Simulation summary

| compound | space group | system | method | remark | result | measured |
|---|---|---|---|---|---|---|
| SrO2 (strontium peroxide) | Cmcm | ε_[001] = +2.25%, uniaxial | GGA-PBEsol | - | calculated smallest direct gap 2.990 eV | - |
| Ti6AgSb2 | P-62m | - | LAK | - | formation energy -0.16 eV per atom | - |
| Mo2SSe2Te | R3m | under biaxial strain of +2.4% in the (0001) plane | r2SCAN+D3(BJ) | - | volume 21.5 Å³ per atom | - |
| Cs2Sr2PBi | P4mm | - | SevenNet-l3i5 (machine-learned potential) | - | shear modulus (Hill average) 3.29 GPa; Young's modulus (Hill average) 9.27 GPa; elastic constant C11 28.70 GPa; elastic constant C12 6.21 GPa; elastic constant C13 15.05 GPa; elastic constant C33 28.77 GPa | - |
| Ti2Cu2C | R-3m | same cell size and shape as Ti2Au2C | HSE12s+SOC | - | density of states within about 0.2 eV of the Fermi level 0.389 states/eV per atom | - |
| Sr2ZrTiO6 | Pm | - | r²SCAN | - | calculated smallest direct gap 4.509 eV | - |
| GaAl3As4 | Amm2 | - | HSE | - | calculated smallest direct gap 1.983 eV | Ga0.25Al0.75As (alloy, F-43m): smallest direct gap = 2.42 eV (300 K, Schottky barrier photoresponse) |
| CsRb2P | Fm-3m | same cell size and shape as CsRb2As | r²SCAN | - | lowest optical phonon at the zone centre (negative if imaginary) 51.20 cm⁻¹ | - |
| ZrPtAg2 | Cmcm | - | HSE | doubtful: it includes the strain energy of another functional's geometry | formation energy -0.41 eV per atom | - |
| chalcostibite copper antimony disulfide | - | 2 GPa | BEEF-vdW | - | volume 21.1 Å³ per atom | CuSbS2 (Pnma) at ambient pressure: volume = 20.69 Å³/atom (diffraction) |
| In3N2P | P3m1 | ε_[11-20] = +2%, uniaxial | HISS | - | energy relative to the unstrained cell 3.080 meV/atom; uniaxial stress, positive in tension 2.686 GPa | - |
| Y2TiNbGe2 | P-4m2 | - | HSE | - | lowest optical phonon at the zone centre (negative if imaginary) 113.2 cm⁻¹ | - |
| Ti2CuPb | P4/mmm | - | HSE12s | - | density of states within about 0.2 eV of the Fermi level 0.609 states/eV per atom; mean Fermi velocity 3.784 10⁵ m/s; shear modulus (Hill average) 55.85 GPa; Young's modulus (Hill average) 143.7 GPa; elastic constant C11 154.1 GPa; elastic constant C12 76.78 GPa | - |
| Ga3AlP2Sb2 | R3m | same cell size and shape as Ga3AlP2As2 | rev-vdW-DF2 | - | density of states within about 0.2 eV of the Fermi level 0.056 states/eV per atom | - |
| MnIn | P6/mmm | - | HSE | - | lowest optical phonon at the zone centre (negative if imaginary) 51.04 cm⁻¹ | - |
| Ag2SnF6 | P-31m | - | PET-MAD-S 1.6 (machine-learned potential) | doubtful: the cell is unstable against strain in DFT | elastic constant C11 60.32 GPa; elastic constant C12 54.01 GPa; elastic constant C13 65.30 GPa; elastic constant C33 87.72 GPa; elastic constant C44 6.51 GPa | - |